At the DFT-PBEsol level, ordered Na0.25Li0.75O [P1] (ordered P1 structure) shows an a-axis lattice constant of 3.510 Å, a unit-cell edge length b of 3.853 Å and a length of lattice vector c of 6.562 Å. According to DFT (r2SCAN), D022 NbPd3 [I4/mmm] (at 4 GPa) has an a-axis lattice constant of 3.882 Å, a length of lattice vector c of 7.981 Å, a density ρ of 11.38 g/cm3, a mean nearest-neighbor separation of 2.745 Å, a minimum first-shell coordination distance d_min of Pd of 2.745 Å and a largest Pd–ligand distance in the first coordination shell of 2.784 Å. In experiments on NbPd3 (I4/mmm) at ambient pressure, a = 3.895, c = 7.913 Å (diffraction). According to hybrid DFT (HSE06), layered hexagonal MoMgN2 has an a-axis lattice constant of 2.893 Å, a length of lattice vector c of 10.49 Å, a density ρ of 6.475 g/cm3, a mean nearest-neighbor separation of 2.113 Å, a minimum first-shell coordination distance d_min of Mo of 2.102 Å and a largest Mo–ligand distance in the first coordination shell of 2.102 Å. Measurements on MoMgN2 (P63/mmc) find a = 2.924 Å (powder XRD). According to hybrid DFT (HSE06), pyrite-type GeN2 [Pa-3] (-1% uniaxial strain along [111]) has an a-axis lattice constant of 4.645 Å, a density ρ of 6.670 g/cm3, a mean nearest-neighbor separation of 1.625 Å, a minimum first-shell coordination distance d_min of Ge of 1.992 Å, a largest Ge–ligand distance in the first coordination shell of 1.999 Å and a mean lateral strain ε_lat of 0.133 %. When unstrained GeN2 (Pa-3) is measured, a = 4.67 Å. According to r2SCAN+rVV10, HfSn3S3Se5 [P3m1] (ε_biax = -1% in the (0001) plane) has an a-axis lattice constant of 3.714 Å, a length of lattice vector c of 24.69 Å, a density ρ of 5.774 g/cm3, a mean nearest-neighbor separation of 2.628 Å, a minimum first-shell coordination distance d_min of S of 2.545 Å and a largest S–ligand distance in the first coordination shell of 2.591 Å. According to DFT (r2SCAN), ordered In0.5Al0.5P0.25As0.75 [Cmmm] has an a-axis lattice constant of 7.765 Å, a unit-cell edge length b of 10.85 Å, a length of lattice vector c of 3.846 Å, a density ρ of 5.526 g/cm3 and a mean nearest-neighbor separation of 2.696 Å. According to hybrid DFT (HSE06), ordered Sc2Si1.5Ge0.5O7 [R-3m] has an a-axis lattice constant of 6.605 Å, a length of lattice vector c of 16.28 Å, a density ρ of 4.541 g/cm3 and a mean nearest-neighbor separation of 1.850 Å. At the DFT-PBEsol level, GaZnCo2Pt2Hf2 [P-4m2] (under uniaxial strain of +0.75% in the [110] direction) shows an a-axis lattice constant of 4.388 Å, a length of lattice vector c of 6.118 Å, a density ρ of 14.10 g/cm3, a mean nearest-neighbor separation of 2.671 Å, a minimum first-shell coordination distance d_min of Hf of 2.668 Å and a largest Hf–ligand distance in the first coordination shell of 2.681 Å. At the DFT (r2SCAN) level, B2 TiPt [Pm-3m] shows an a-axis lattice constant of 3.164 Å, a density ρ of 12.74 g/cm3 and a mean nearest-neighbor separation of 2.740 Å. Measurements on it find a = 3.192 Å (B2). According to DFT-PBEsol, CrRaS2 [P4/nmm] has an a-axis lattice constant of 4.598 Å, a length of lattice vector c of 9.097 Å, a density ρ of 5.910 g/cm3, a mean nearest-neighbor separation of 2.584 Å, a minimum first-shell coordination distance d_min of Ra of 3.179 Å and a largest Ra–ligand distance in the first coordination shell of 3.823 Å. At the DFT-PBEsol level, GdSc2ZnN [P4/mmm] shows an a-axis lattice constant of 4.381 Å, a length of lattice vector c of 4.736 Å, a density ρ of 5.965 g/cm3, a mean nearest-neighbor separation of 2.407 Å, a minimum first-shell coordination distance d_min of Sc of 2.191 Å and a largest Sc–ligand distance in the first coordination shell of 2.191 Å. At the DFT (r2SCAN) level, NbCr3Al2C2 [P3m1] (-3% biaxial strain in the (0001) plane) shows an a-axis lattice constant of 2.817 Å, a length of lattice vector c of 13.23 Å, a density ρ of 5.969 g/cm3, a mean nearest-neighbor separation of 2.141 Å, a minimum first-shell coordination distance d_min of C of 1.920 Å and a largest C–ligand distance in the first coordination shell of 2.171 Å. At the hybrid DFT (HSE06) level, PtSnS4 [P-4m2] shows an a-axis lattice constant of 7.217 Å, a length of lattice vector c of 10.09 Å, a density ρ of 5.587 g/cm3, a mean nearest-neighbor separation of 2.434 Å, a minimum first-shell coordination distance d_min of Pt of 2.368 Å and a largest Pt–ligand distance in the first coordination shell of 2.390 Å. According to hybrid DFT (HSE06), Cs2TeO2F4 [I4/mmm] (remark: doubtful: two programs disagree under PBEsol) has an a-axis lattice constant of 6.324 Å, a length of lattice vector c of 10.10 Å, a mean nearest-neighbor separation of 2.183 Å, a minimum first-shell coordination distance d_min of F of 1.941 Å and a largest F–ligand distance in the first coordination shell of 1.941 Å. According to DFT-PBEsol, Sn2AuSb3 [Cm] has an a-axis lattice constant of 7.922 Å, a unit-cell edge length b of 13.70 Å, a length of lattice vector c of 7.838 Å, a density ρ of 6.640 g/cm3, a mean nearest-neighbor separation of 2.735 Å and a conventional unit cell angle β of 109.9 degrees. According to DFT-PBEsol, Pd9Mn2Zr [P4/mmm] has an a-axis lattice constant of 3.904 Å, a length of lattice vector c of 11.62 Å, a density ρ of 10.86 g/cm3, a mean nearest-neighbor separation of 2.725 Å, a minimum first-shell coordination distance d_min of Pd of 2.702 Å and a largest Pd–ligand distance in the first coordination shell of 2.790 Å. At the DFT (r2SCAN) level, Mo15Sn2Se19 [R-3c] (-3% biaxial strain in the (0001) plane) shows an a-axis lattice constant of 9.466 Å, a length of lattice vector c of 60.49 Å, a density ρ of 6.744 g/cm3, a mean nearest-neighbor separation of 2.568 Å, a minimum first-shell coordination distance d_min of Se of 2.518 Å and a largest Se–ligand distance in the first coordination shell of 2.819 Å. According to DFT (r2SCAN), TiCoScSi2 [C2/m] (ε_biax = +2% in the (100) plane) has an a-axis lattice constant of 9.485 Å, a unit-cell edge length b of 3.966 Å, a length of lattice vector c of 9.371 Å, a density ρ of 4.543 g/cm3, a mean nearest-neighbor separation of 2.437 Å and a minimum first-shell coordination distance d_min of Co of 2.242 Å. At the DFT-PBEsol level, Gd4BiSbS4 [P4/mmm] shows an a-axis lattice constant of 4.392 Å, a length of lattice vector c of 13.68 Å, a density ρ of 6.845 g/cm3 and a mean nearest-neighbor separation of 2.851 Å. According to hybrid DFT (HSE06), AgCuAl2S4 [I-42m] (at 5 GPa) has an a-axis lattice constant of 5.200 Å, a length of lattice vector c of 11.10 Å, a density ρ of 3.914 g/cm3, a mean nearest-neighbor separation of 2.274 Å, a minimum first-shell coordination distance d_min of Cu of 2.283 Å and a largest Cu–ligand distance in the first coordination shell of 2.283 Å. At the DFT (r2SCAN) level, In3Sr7O2 [Cmmm] (under uniaxial strain of -2% in the [100] direction) shows an a-axis lattice constant of 5.027 Å, a unit-cell edge length b of 25.60 Å, a length of lattice vector c of 5.298 Å, a density ρ of 4.820 g/cm3, a mean nearest-neighbor separation of 2.769 Å and a minimum first-shell coordination distance d_min of In of 3.285 Å. At the DFT (r2SCAN) level, KAlO2 [Pbca] (-1.6% biaxial strain in the (001) plane) shows an a-axis lattice constant of 5.332 Å, a unit-cell edge length b of 10.71 Å, a length of lattice vector c of 15.69 Å, a density ρ of 2.908 g/cm3, a mean nearest-neighbor separation of 1.994 Å and a minimum first-shell coordination distance d_min of O of 1.752 Å. Measurements on KAlO2 (Pbca) find a = 5.433, b = 10.924, c = 15.469 Å (295 K, Guinier-Hägg X-ray powder diffraction, on the paper's own axes). According to DFT (r2SCAN), WCoAs2 [P63/mmc] has an a-axis lattice constant of 3.437 Å, a length of lattice vector c of 11.60 Å, a density ρ of 10.99 g/cm3 and a mean nearest-neighbor separation of 2.409 Å. According to DFT (r2SCAN), GeSc2S2Te2 [Imm2] (under uniaxial strain of +0.75% in the [010] direction) has an a-axis lattice constant of 5.488 Å, a unit-cell edge length b of 5.788 Å, a length of lattice vector c of 11.16 Å, a density ρ of 4.513 g/cm3, a mean nearest-neighbor separation of 2.577 Å and a minimum first-shell coordination distance d_min of Sc of 2.516 Å.